Relaxed structures from a DFT study of interstitial F in Ga2O3 (R-3c)

They can include metastable forms, forms that only their symmetry keeps from distorting, and reference structures, such as a clean host or a free molecule. Many lattices were held, and may come from another functional.

A supercell with the defect (1 F, 32 Ga and 48 O atoms, charge -1), relaxed in r2SCAN:
81
Lattice="-4.9964 -8.6539 0 -9.9927 0 0 -4.9964 -2.8846 -8.9768" pbc="T T T"
Ga -9.993 -8.653 -8.677
Ga -14.984 -8.646 -8.702
Ga -12.499 -4.325 -8.703
Ga -7.49 -4.334 -8.703
O -16.719 -8.793 -7.858
O -14.224 -7.069 -7.86
O -11.502 -5.755 -7.859
O -6.507 -5.781 -7.861
O -14.242 -4.452 -7.86
O -6.752 -2.753 -7.858
O -9.044 -10.085 -7.843
O -11.706 -8.757 -7.842
O -9.228 -7.114 -7.842
O -13.94 -9.946 -7.73
O -9.136 -4.587 -7.728
O -11.896 -2.769 -7.73
Ga -9.992 -2.885 -7.084
Ga -12.485 -7.199 -7.028
Ga -7.487 -7.222 -7.028
Ga -5.009 -2.885 -7.028
Ga -14.989 -5.769 -6.456
Ga -17.509 -10.113 -6.409
Ga -12.494 -10.069 -6.41
Ga -9.967 -5.779 -6.41
O -15.746 -10.229 -5.611
O -10.76 -10.223 -5.602
O -13.231 -8.492 -5.567
O -8.253 -8.537 -5.602
O -15.961 -7.213 -5.623
O -10.966 -7.204 -5.6
O -13.252 -5.891 -5.625
O -8.231 -5.934 -5.568
O -10.751 -4.198 -5.613
O -5.761 -4.208 -5.625
O -13.512 -2.886 -5.566
O -8.478 -2.884 -5.611
Ga -14.987 -8.653 -4.794
Ga -9.993 -8.654 -4.754
Ga -12.494 -4.326 -4.794
Ga -7.494 -4.33 -4.794
Ga -12.491 -7.208 -4.181
Ga -7.491 -7.212 -4.181
Ga -9.993 -2.884 -4.221
Ga -4.998 -2.885 -4.181
O -11.507 -8.654 -3.365
O -6.473 -8.652 -3.409
O -14.224 -7.33 -3.35
O -9.235 -7.34 -3.363
O -11.754 -5.604 -3.408
O -6.733 -5.647 -3.351
O -9.02 -4.333 -3.375
O -4.024 -4.325 -3.352
O -11.733 -3.001 -3.373
O -6.755 -3.046 -3.408
O -9.225 -1.315 -3.374
O -4.239 -1.308 -3.364
Ga -10.019 -5.758 -2.566
Ga -7.491 -1.469 -2.566
Ga -2.476 -1.425 -2.566
Ga -4.996 -5.769 -2.52
Ga -14.976 -8.653 -1.947
Ga -9.993 -8.653 -1.892
Ga -12.498 -4.316 -1.947
Ga -7.5 -4.339 -1.947
O -8.089 -8.769 -1.246
O -10.849 -6.951 -1.248
O -6.045 -1.592 -1.246
O -13.233 -8.784 -1.118
O -5.743 -7.086 -1.115
O -13.478 -5.757 -1.114
O -8.483 -5.783 -1.117
O -5.762 -4.469 -1.116
O -10.757 -4.424 -1.134
O -8.279 -2.781 -1.134
O -3.266 -2.745 -1.118
O -10.941 -1.453 -1.132
Ga -12.495 -7.204 -0.272
Ga -7.486 -7.212 -0.273
Ga -9.993 -2.885 -0.298
Ga -5.001 -2.892 -0.273
F -4.996 0 0

A supercell with the defect (1 F, 64 Ga and 96 O atoms, charge -1), relaxed in r2SCAN:
161
Lattice="9.9927 -5.7693 -4.4884 0 11.5386 -4.4884 9.9927 5.7693 4.4884" pbc="T T T"
O 10.972 7.196 -7.858
Ga 9.98 5.764 -7.033
Ga 9.988 2.879 -6.443
Ga 7.487 7.232 -6.409
Ga 12.481 7.211 -6.437
O 9.238 -1.572 -5.613
O 9.019 1.435 -5.61
O 6.754 2.723 -5.569
O 11.725 2.751 -5.618
O 9.23 4.453 -5.615
O 6.513 5.768 -5.604
O 11.498 5.766 -5.613
O 4.239 7.083 -5.604
O 9.224 7.076 -5.606
O 14.222 7.064 -5.61
O 6.755 8.816 -5.569
O 11.687 8.765 -5.621
O 16.717 8.789 -5.604
Ga 9.995 -0.002 -4.784
Ga 7.492 4.326 -4.787
Ga 12.48 4.325 -4.791
Ga 14.979 8.643 -4.761
Ga 4.998 8.653 -4.787
Ga 9.975 8.656 -4.783
Ga 10.011 -2.886 -4.195
Ga 7.505 1.444 -4.186
Ga 12.493 1.444 -4.19
Ga 4.996 5.769 -4.216
Ga 9.99 5.772 -4.193
Ga 14.979 5.755 -4.194
Ga 2.498 10.093 -4.193
Ga 7.488 10.105 -4.186
Ga 12.476 10.1 -4.215
Ga 17.492 10.082 -4.216
O 8.298 -2.996 -3.356
O 5.763 -1.295 -3.367
O 10.761 -1.307 -3.371
O 8.486 0.004 -3.364
O 13.473 0.001 -3.373
O 5.759 1.318 -3.365
O 10.755 1.316 -3.362
O 3.259 3.015 -3.366
O 8.26 3.019 -3.359
O 13.231 3.047 -3.408
O 5.979 4.329 -3.366
O 10.966 4.334 -3.367
O 15.971 4.315 -3.371
O 3.257 5.639 -3.366
O 8.251 5.642 -3.366
O 13.237 5.65 -3.37
O 0.761 7.335 -3.365
O 5.753 7.341 -3.366
O 10.747 7.341 -3.364
O 15.74 7.292 -3.356
O 18.481 8.638 -3.367
O 3.479 8.651 -3.366
O 8.47 8.655 -3.365
O 13.472 8.667 -3.374
O 0.76 9.963 -3.364
O 5.747 9.971 -3.359
O 10.731 9.965 -3.366
O 3.255 11.657 -3.367
O 8.245 11.675 -3.364
O 18.235 11.661 -3.374
O 5.974 12.983 -3.362
O 15.841 9.83 -3.242
O 13.084 11.656 -3.242
O 16.043 13.131 -3.242
Ga 12.498 -1.463 -2.568
Ga 14.968 2.889 -2.568
Ga 14.989 11.539 -2.598
Ga 7.504 -1.442 -2.54
Ga 4.999 2.888 -2.537
Ga 9.997 2.89 -2.534
Ga 2.499 7.208 -2.537
Ga 7.491 7.212 -2.537
Ga 12.492 7.225 -2.545
Ga 17.483 7.204 -2.54
Ga 4.989 11.54 -2.533
Ga 9.988 11.546 -2.54
Ga 5.003 -0.001 -1.955
Ga 2.502 4.327 -1.952
Ga 7.493 4.331 -1.952
Ga 4.994 8.651 -1.952
Ga 9.99 8.661 -1.955
Ga 10.005 0.006 -1.944
Ga 14.989 0 -1.891
Ga 12.495 4.335 -1.949
Ga 17.485 4.314 -1.943
Ga 15.01 8.65 -1.921
Ga 7.483 12.989 -1.944
Ga 12.477 12.965 -1.921
O 13.935 -1.592 -1.246
O 16.895 -0.117 -1.247
O 14.137 1.709 -1.247
O 4.019 -1.444 -1.126
O 9.013 -1.427 -1.119
O 1.748 -0.136 -1.124
O 6.738 -0.118 -1.122
O 11.743 -0.122 -1.115
O 4.246 1.568 -1.13
O 9.233 1.575 -1.124
O 1.522 2.884 -1.123
O 6.513 2.887 -1.123
O 11.497 2.901 -1.122
O 16.506 2.872 -1.115
O 4.24 4.198 -1.123
O 9.232 4.204 -1.123
O 14.238 4.246 -1.133
O 1.742 5.897 -1.123
O 6.735 5.9 -1.123
O 11.734 5.909 -1.125
O 16.741 5.888 -1.119
O 4.013 7.21 -1.123
O 9.01 7.22 -1.13
O 14.006 7.224 -1.117
O 6.733 8.524 -1.123
O 11.732 8.53 -1.126
O 4.234 10.22 -1.123
O 9.224 10.221 -1.121
O 14.23 10.226 -1.116
O 6.51 11.535 -1.124
O 11.471 11.539 -1.081
O 9.22 12.847 -1.119
O 11.743 14.547 -1.117
O 9.049 15.835 -1.133
Ga 2.505 1.434 -0.302
Ga 7.495 1.446 -0.296
Ga 17.502 1.439 -0.273
Ga 12.486 1.457 -0.273
Ga 4.996 5.769 -0.273
Ga 9.996 5.779 -0.302
Ga 14.999 5.784 -0.294
Ga 7.491 10.095 -0.295
Ga 12.491 10.099 -0.298
Ga 10 14.407 -0.294
F 14.989 0 0
Ga 4.994 2.886 0.298
Ga 9.985 2.901 0.294
Ga 14.999 2.896 0.273
Ga 7.494 7.209 0.298
Ga 12.494 7.213 0.296
Ga 9.989 11.529 0.302
O 10.936 1.473 1.132
O 3.237 2.723 1.081
O 13.26 2.75 1.115
O 8.242 2.761 1.117
O 5.754 4.456 1.115
O 10.766 4.461 1.118
O 8.514 5.769 1.081
O 13.475 5.773 1.124
O 5.755 7.082 1.115
O 10.761 7.087 1.121
O 8.253 8.778 1.126
O 10.975 10.088 1.13
O 8.251 11.399 1.124
Ga 7.509 4.343 1.92
Ga 12.502 4.319 1.944
Ga 9.995 8.647 1.955
Ga 9.997 5.762 2.539
O 9.254 7.343 3.366

A supercell with the defect (1 F, 32 Ga and 48 O atoms, charge -1), relaxed in HSE06:
81
Lattice="-4.9859 -8.6358 0 -9.9717 0 0 -4.9859 -2.8786 -8.9693" pbc="T T T"
Ga -14.949 -8.627 -8.691
Ga -9.972 -8.635 -8.664
Ga -12.476 -4.313 -8.692
Ga -7.476 -4.329 -8.692
O -16.681 -8.772 -7.855
O -14.192 -7.055 -7.855
O -6.495 -5.771 -7.855
O -11.482 -5.741 -7.856
O -14.214 -4.441 -7.855
O -6.738 -2.752 -7.855
O -9.028 -10.065 -7.838
O -11.681 -8.736 -7.836
O -9.207 -7.102 -7.836
O -13.911 -9.926 -7.724
O -9.119 -4.577 -7.722
O -11.871 -2.762 -7.724
Ga -9.972 -2.878 -7.08
Ga -12.458 -7.182 -7.029
Ga -7.471 -7.209 -7.029
Ga -5.001 -2.879 -7.029
Ga -17.472 -10.096 -6.401
Ga -12.472 -10.046 -6.401
Ga -14.958 -5.757 -6.449
Ga -9.943 -5.765 -6.402
O -15.714 -10.206 -5.606
O -10.741 -10.2 -5.6
O -13.206 -8.475 -5.561
O -8.236 -8.524 -5.6
O -15.925 -7.198 -5.621
O -10.939 -7.188 -5.599
O -13.226 -5.877 -5.622
O -8.213 -5.919 -5.562
O -10.73 -4.19 -5.607
O -5.751 -4.201 -5.623
O -13.482 -2.882 -5.561
O -8.459 -2.878 -5.606
Ga -14.958 -8.634 -4.794
Ga -9.972 -8.636 -4.758
Ga -12.467 -4.319 -4.795
Ga -7.477 -4.319 -4.795
Ga -12.467 -7.195 -4.175
Ga -7.477 -7.195 -4.175
Ga -9.972 -2.878 -4.212
Ga -4.986 -2.88 -4.175
O -11.485 -8.636 -3.364
O -6.462 -8.632 -3.409
O -9.214 -7.324 -3.362
O -11.731 -5.595 -3.408
O -9.005 -4.326 -3.371
O -11.708 -2.99 -3.369
O -6.738 -3.039 -3.408
O -9.203 -1.315 -3.37
O -4.23 -1.308 -3.363
O -14.193 -7.313 -3.347
O -6.718 -5.637 -3.347
O -4.019 -4.316 -3.349
Ga -10.001 -5.749 -2.568
Ga -7.472 -1.468 -2.568
Ga -2.472 -1.419 -2.569
Ga -4.986 -5.757 -2.521
Ga -14.943 -8.635 -1.941
Ga -9.973 -8.636 -1.89
Ga -12.473 -4.305 -1.941
Ga -7.487 -4.332 -1.941
O -8.073 -8.752 -1.246
O -10.826 -6.937 -1.248
O -6.034 -1.588 -1.246
O -13.206 -8.762 -1.115
O -5.731 -7.074 -1.115
O -8.463 -5.773 -1.114
O -13.449 -5.743 -1.114
O -5.753 -4.459 -1.115
O -10.737 -4.412 -1.134
O -8.263 -2.778 -1.134
O -3.263 -2.742 -1.115
O -10.916 -1.45 -1.132
Ga -12.468 -7.185 -0.278
Ga -7.469 -7.201 -0.278
Ga -9.972 -2.879 -0.305
Ga -4.995 -2.887 -0.278
F -4.986 0 0

A supercell with the defect (1 F, 32 Ga and 48 O atoms, charge -1), relaxed in PBEsol:
81
Lattice="-5.0039 -8.667 0 -10.0078 0 0 -5.0039 -2.889 -8.9679" pbc="T T T"
Ga -15.006 -8.661 -8.688
Ga -10.008 -8.666 -8.661
Ga -12.517 -4.33 -8.689
Ga -7.504 -4.34 -8.689
O -16.744 -8.808 -7.85
O -14.247 -7.079 -7.853
O -11.518 -5.762 -7.852
O -6.516 -5.79 -7.855
O -14.264 -4.46 -7.854
O -9.056 -10.101 -7.837
O -11.725 -8.772 -7.834
O -9.244 -7.123 -7.834
O -6.765 -2.757 -7.85
O -13.959 -9.962 -7.721
O -9.152 -4.595 -7.718
O -11.915 -2.769 -7.721
Ga -10.008 -2.889 -7.074
Ga -12.505 -7.209 -7.032
Ga -7.498 -7.233 -7.032
Ga -5.017 -2.89 -7.032
Ga -17.536 -10.129 -6.395
Ga -12.514 -10.084 -6.395
Ga -15.012 -5.778 -6.444
Ga -9.981 -5.788 -6.396
O -15.77 -10.248 -5.604
O -10.775 -10.242 -5.599
O -13.251 -8.503 -5.561
O -8.264 -8.549 -5.599
O -15.988 -7.223 -5.619
O -10.985 -7.215 -5.596
O -13.271 -5.903 -5.621
O -8.241 -5.946 -5.562
O -10.766 -4.203 -5.606
O -5.769 -4.213 -5.621
O -13.535 -2.891 -5.56
O -8.493 -2.888 -5.603
Ga -15.01 -8.665 -4.799
Ga -10.008 -8.667 -4.763
Ga -12.514 -4.334 -4.799
Ga -7.505 -4.337 -4.799
Ga -12.512 -7.219 -4.169
Ga -7.502 -7.222 -4.169
Ga -10.008 -2.889 -4.205
Ga -5.006 -2.891 -4.169
O -11.523 -8.668 -3.365
O -6.481 -8.665 -3.408
O -9.25 -7.353 -3.362
O -11.775 -5.61 -3.406
O -9.031 -4.341 -3.372
O -6.766 -3.053 -3.407
O -11.752 -3.007 -3.369
O -9.241 -1.314 -3.369
O -4.247 -1.308 -3.364
O -14.247 -7.343 -3.347
O -6.745 -5.653 -3.347
O -4.029 -4.333 -3.35
Ga -10.035 -5.767 -2.573
Ga -7.503 -1.472 -2.573
Ga -2.48 -1.427 -2.574
Ga -5.004 -5.778 -2.525
Ga -14.999 -8.666 -1.936
Ga -10.009 -8.667 -1.894
Ga -12.518 -4.323 -1.936
Ga -7.512 -4.347 -1.936
O -10.864 -6.961 -1.251
O -8.101 -8.787 -1.248
O -6.057 -1.594 -1.248
O -13.251 -8.799 -1.118
O -5.752 -7.096 -1.115
O -13.501 -5.766 -1.113
O -8.498 -5.794 -1.117
O -5.769 -4.477 -1.115
O -10.772 -4.433 -1.134
O -8.291 -2.784 -1.134
O -3.272 -2.748 -1.118
O -10.96 -1.455 -1.131
Ga -12.512 -7.216 -0.279
Ga -7.5 -7.226 -0.28
Ga -10.008 -2.89 -0.308
Ga -5.01 -2.895 -0.28
F -5.004 0 0
